Computed values

At the GW (G0W0 from PBE) level, rocksalt strontium monoselenide in Fm-3m, #225 (at 4 GPa) shows a calculated min. direct gap of 3.872 eV. In experiments on SrSe (Fm-3m) at ambient pressure, the smallest direct gap is 4.47 eV (single crystal, optical spectra).

According to PBE, TaVMoP3 in P3m1, #156 has a cell volume per atom of 14.6 Å³ per atom.

According to SCAN, In3PSb2 in Imm2, #44 has a cell volume per atom of 31.3 Å³ per atom.

At the LDA level, xenotime YPO4 in I41/amd shows a cell volume per atom of 11.5 Å³ per atom. Experiment gives YPO4 (I41/amd) a volume of 11.94 Å³/atom (diffraction).